crystal & space group & system & expt. & method & remark & result \\
\hline
CoPtPAs & Pmm2 & - & - & r²SCAN & - & electronic density of states near the Fermi level (within about 0.2 eV) 0.572 states/eV per atom \\
europium cobalt germanide EuCo$_2$Ge$_2$ & I4/mmm & - & - & GGA-PBE & doubtful & electronic density of states near the Fermi level (within about 0.2 eV) 1.140 states/eV per atom; DOS spin polarization near E$_F$ 52.53 % \\
osmium technetium oxide OsTcO$_6$ & P4/mmm & at 8 GPa & - & r²SCAN & - & electronic density of states near the Fermi level (within about 0.2 eV) 0.272 states/eV per atom \\
ZrIr$_4$Ga intermetallic & F-43m & - & - & GGA-PBEsol & - & electronic density of states near the Fermi level (within about 0.2 eV) 0.975 states/eV per atom \\
NiFe intermetallic & P-6m2 & -2.4% uniaxial strain along [1-100] & unstrained NiFe (alloy, Fm-3m): ordered moment = 2.6 μB (for Fe, neutron diffuse scattering) & GGA-PBE & - & electronic density of states near the Fermi level (within about 0.2 eV) 0.904 states/eV per atom; mean Fermi speed 3.243 10⁵ m/s; DOS spin polarization near E$_F$ -55.74 %; max. atomic spin moment m$_s$ 2.483 μ_B; E(ε) − E(0) 3.919 meV/atom; longitudinal stress in uniaxial tension (+) or compression (−) -4.116 GPa \\
Nb$_2$Se$_2$STe & - & 2D sheet & - & GGA-PBEsol & - & electronic density of states near the Fermi level (within about 0.2 eV) 0.859 states/eV per atom \\
Al2CoCu & P4/mmm & +1.6% uniaxial strain along [110] & - & GGA-PBEsol & - & electronic density of states near the Fermi level (within about 0.2 eV) 0.515 states/eV per atom; mean Fermi speed 4.291 10⁵ m/s; E(ε) − E(0) 1.843 meV/atom; longitudinal stress in uniaxial tension (+) or compression (−) 2.987 GPa \\
Pt$_2$Ir$_2$SiGe$_3$ & Pm & - & - & r²SCAN & - & electronic density of states near the Fermi level (within about 0.2 eV) 0.141 states/eV per atom \\
NbMo2 & Fmmm & - & - & r²SCAN & - & electronic density of states near the Fermi level (within about 0.2 eV) 0.512 states/eV per atom; mean Fermi speed 7.869 10⁵ m/s \\
VRh$_3$ intermetallic & Pm-3m & +2.4% uniaxial strain along [001] & - & DFT-LDA & - & electronic density of states near the Fermi level (within about 0.2 eV) 0.611 states/eV per atom; mean Fermi speed 4.810 10⁵ m/s; E(ε) − E(0) 8.163 meV/atom; longitudinal stress in uniaxial tension (+) or compression (−) 8.431 GPa \\
nickel selenide & - & 2D sheet & - & DFT-LDA & - & electronic density of states near the Fermi level (within about 0.2 eV) 1.256 states/eV per atom \\
rock-salt niobium monocarbide & - & - & shear modulus = 198 GPa (room-temperature experiment of Brown et al. 1966), Young's modulus = 580 GPa, C11 = 620 GPa (rock salt, single crystal), C12 = 200 GPa (rock salt, single crystal) & GGA-PBE & - & electronic density of states near the Fermi level (within about 0.2 eV) 0.372 states/eV per atom; mean Fermi speed 8.023 10⁵ m/s; G$_{VRH}$ 202.1 GPa; modulus of elasticity (Hill average) 495.6 GPa; elastic tensor component C$_{11}$ 663.5 GPa; elastic tensor component C$_{12}$ 121.0 GPa \\
Ni$_2$GeSi & Pmn2$_1$ & on the lattice of Pd2GeSi & - & DFT-LDA & doubtful & electronic density of states near the Fermi level (within about 0.2 eV) 0.385 states/eV per atom \\
platinum cobalt tin silicide PtCo$_3$Sn$_2$Si$_2$ & Pm & on the lattice of PtCo3Ge2Si2 & - & r²SCAN & - & electronic density of states near the Fermi level (within about 0.2 eV) 0.411 states/eV per atom \\
nickel tin antimonide Ni$_3$Sn$_3$Sb & Cm & +1% biaxial strain in the (100) plane & - & GGA-PBE & - & electronic density of states near the Fermi level (within about 0.2 eV) 0.463 states/eV per atom; E(ε) − E(0) 1.686 meV/atom; ⟨σ$_∥$⟩ (tension positive) 1.509 GPa \\
Ga$_2$SeTe$_2$ & R3m & - & - & SCAN & - & electronic density of states near the Fermi level (within about 0.2 eV) 0.390 states/eV per atom \\
PdNb$_2$S$_4$Se$_2$ & - & 2D sheet & - & r²SCAN & - & electronic density of states near the Fermi level (within about 0.2 eV) 0.147 states/eV per atom \\
PtSSe & C2/m & -2.4% biaxial strain in the (001) plane & - & r2SCAN+rVV10 & doubtful & electronic density of states near the Fermi level (within about 0.2 eV) 0.126 states/eV per atom \\
hafnium copper germanide Hf$_3$Cu$_4$Ge$_2$ & P-62m & - & - & r²SCAN & - & electronic density of states near the Fermi level (within about 0.2 eV) 0.304 states/eV per atom \\
CoPt$_2$NiAl$_4$ intermetallic & Pm & - & - & GGA-PBEsol & - & electronic density of states near the Fermi level (within about 0.2 eV) 0.295 states/eV per atom \\
δ-tungsten mononitride & P-6m2 & at 16 GPa & - & r²SCAN & - & electronic density of states near the Fermi level (within about 0.2 eV) 0.464 states/eV per atom; mean Fermi speed 7.715 10⁵ m/s \\
europium lithium oxide EuLiO$_2$ & R-3m & - & - & GGA-PBE & - & electronic density of states near the Fermi level (within about 0.2 eV) 0.999 states/eV per atom; mean Fermi speed 0.832 10⁵ m/s; DOS spin polarization near E$_F$ 100 %; max. atomic spin moment m$_s$ 6.030 μ_B \\
tin cobalt zinc sulfide Sn$_2$CoZnS$_4$ & P4/mmm & on the lattice of Pb2CoZnS4 & - & GGA-PBEsol & - & electronic density of states near the Fermi level (within about 0.2 eV) 0.576 states/eV per atom; DOS spin polarization near E$_F$ -74.23 % \\
Nb2CN & P4/mmm & -1% biaxial strain in the (001) plane & - & optB88-vdW & - & electronic density of states near the Fermi level (within about 0.2 eV) 0.434 states/eV per atom; mean Fermi speed 7.725 10⁵ m/s \\
strontium mercury silicide SrHg$_2$Si$_2$ & Imm2 & - & - & GGA-PBE & - & electronic density of states near the Fermi level (within about 0.2 eV) 0.307 states/eV per atom \\
Ta$_2$W$_2$Mo intermetallic & I4mm & - & - & GGA-PBE & - & electronic density of states near the Fermi level (within about 0.2 eV) 0.516 states/eV per atom \\
Nb$_2$WMo$_2$ intermetallic & I4/mmm & -3% uniaxial strain along [100] & - & GGA-PBE & - & electronic density of states near the Fermi level (within about 0.2 eV) 0.533 states/eV per atom; E(ε) − E(0) 16.74 meV/atom; longitudinal stress in uniaxial tension (+) or compression (−) -10.90 GPa \\
strontium aluminum germanide SrAlGe & P-6m2 & - & - & r²SCAN & - & electronic density of states near the Fermi level (within about 0.2 eV) 0.388 states/eV per atom; mean Fermi speed 6.177 10⁵ m/s \\
Pt$_2$Pd$_2$GeSi$_3$ & Pm & - & - & revPBE & - & electronic density of states near the Fermi level (within about 0.2 eV) 0.240 states/eV per atom \\
Ga$_2$NI & P-6m2 & - & - & SCAN & - & electronic density of states near the Fermi level (within about 0.2 eV) 0.154 states/eV per atom \\
MnRhPdSn & F-43m & at 15 GPa & - & GGA-PBEsol & - & electronic density of states near the Fermi level (within about 0.2 eV) 0.616 states/eV per atom; mean Fermi speed 4.739 10⁵ m/s; DOS spin polarization near E$_F$ -23.35 %; max. atomic spin moment m$_s$ 3.642 μ_B \\
FeCoSi4 & R-3m & at 10 GPa & - & RPBE & - & electronic density of states near the Fermi level (within about 0.2 eV) 0.552 states/eV per atom \\